First-principles data

We ran MACE-MPA-0 (machine-learned potential) on PbHfO3 in Pm-3m (on the lattice of PbTiO3) and found that its K<sub>0</sub> is 285 GPa. As measured, unstrained PbHfO3 (orthorhombic perovskite, Pbam) has a bulk modulus of 142 GPa.
We ran EAM (force field) on FeCo<sub>2</sub>Ni intermetallic in No. 25 and found that its K<sub>0</sub> is 164 GPa.
We ran PBE on TiNbC2 in P4/mmm and found that its K<sub>0</sub> is 278 GPa.
When ThIrZn in P-62m is calculated with MACE-MPA-0 (machine-learned potential), the K<sub>0</sub> is 118 GPa.
When TiSi<sub>3</sub>C<sub>4</sub> in No. 156 is calculated with LDA, the K<sub>0</sub> is 211 GPa.
We ran PBEsol on WMg<sub>6</sub>SeO<sub>12</sub> in No. 148 and found that its K<sub>0</sub> is 143 GPa.
When zinc-blende ZnO is calculated with PBE+D3(BJ), the K<sub>0</sub> is 136 GPa. In the lab, ZnO (wurtzite, P63mc) shows a bulk modulus of 143 GPa.
When the indium gallium aluminum sulfide In<sub>2</sub>GaAlS<sub>6</sub> in No. 8 is calculated with SevenNet-0 (machine-learned potential), the K<sub>0</sub> is 54 GPa.
When BiMg<sub>2</sub>Sb<sub>3</sub>O<sub>12</sub> in No. 35 is calculated with PBEsol, the K<sub>0</sub> is 162 GPa.
When NaCl-type GaAs is calculated with r2SCAN, the K<sub>0</sub> is 83 GPa. As measured, GaAs (zincblende, F-43m) has a bulk modulus of 75.4 GPa.
When wurtzite BeS in No. 186 is calculated with PBE, the K<sub>0</sub> is 93 GPa. Experiment gives BeS (F-43m) a bulk modulus of 105 GPa.
We ran PBE on Al3BiO6 in R3 and found that its K<sub>0</sub> is 172 GPa.
When Sn<sub>2</sub>Ge<sub>3</sub>Si<sub>3</sub> in No. 8 is calculated with GFN1-xTB (tight binding), the K<sub>0</sub> is 72 GPa.
We ran PET-OMat-S (machine-learned potential) on TiNiGeSi in Pm and found that its K<sub>0</sub> is 126 GPa.
When InS in P63/mmc is calculated with rev-vdW-DF2, the K<sub>0</sub> is 30 GPa.
We ran PBE on wurtzite ZnSe in No. 186 and found that its K<sub>0</sub> is 57 GPa. As measured, ZnSe (zincblende, F-43m) has a bulk modulus of 62.4 GPa.
When TiSiO4 in Cc is calculated with rigid-ion Morse (force field), the K<sub>0</sub> is 13 GPa.
When Mg4GeSiO8 in P3m1 is calculated with rigid-ion Morse (force field), the K<sub>0</sub> is 110 GPa.
We ran r²SCAN+rVV10 on the lead bromide PbBr<sub>2</sub> in No. 156 and found that its K<sub>0</sub> is 16 GPa.
We ran SevenNet-l3i5+D3(BJ) (machine-learned potential) on ScIn3O6 in R32 (R32 order with 50% unlike pairs) and found that its K<sub>0</sub> is 162 GPa.
We ran SevenNet-0 (machine-learned potential) on Cr<sub>2</sub>NF<sub>2</sub>Cl in No. 47 and found that its K<sub>0</sub> is 96 GPa.
We ran SevenNet-0 (machine-learned potential) on LiNbO3-type TiMgO<sub>3</sub> and found that its K<sub>0</sub> is 151 GPa. Experiment gives TiMgO3 (R-3) a bulk modulus of 161 GPa (single crystal, high-pressure single-crystal X-ray diffraction).
When the hafnium niobium nitride Hf<sub>2</sub>Nb<sub>3</sub>N<sub>5</sub> in No. 139 is calculated with SevenNet-0 (machine-learned potential), the K<sub>0</sub> is 291 GPa.
When the cesium niobium aluminum carbide Cs<sub>3</sub>NbAl<sub>2</sub>C<sub>3</sub> in No. 189 is calculated with PBE, the K<sub>0</sub> is 51 GPa.
When ZrVSi4 in P2/c is calculated with SevenNet-0 (machine-learned potential), the K<sub>0</sub> is 152 GPa.
When dhcp Pd is calculated with PBE, the K<sub>0</sub> is 171 GPa. Experiment gives Pd (fcc, Fm-3m) a bulk modulus of 184 GPa.
When Hf4AuAgAl6 in C2/m is calculated with MACE-MPA-0 (machine-learned potential), the K<sub>0</sub> is 146 GPa.
When In2AlP2As in I-4m2 is calculated with MACE-MPA-0 (machine-learned potential), the K<sub>0</sub> is 72 GPa.
We ran SevenNet-l3i5 (machine-learned potential) on MgTiGeO5 in Amm2 and found that its K<sub>0</sub> is 159 GPa.
We ran rev-vdW-DF2 on ZrSSe in No. 164 and found that its K<sub>0</sub> is 35 GPa.
We ran PET-MAD-S 1.6 (machine-learned potential) on Cs<sub>2</sub>SBrF<sub>6</sub> in No. 225 and found that its K<sub>0</sub> is 17 GPa.
When rock-salt SnS in Fm-3m (on the lattice of SnSe) is calculated with SevenNet-l3i5 (machine-learned potential), the K<sub>0</sub> is 35 GPa. Experimentally, unstrained SnS (Pnma) has a bulk modulus of 38.68 GPa (polycrystal, 97% dense, ultrasonic speeds).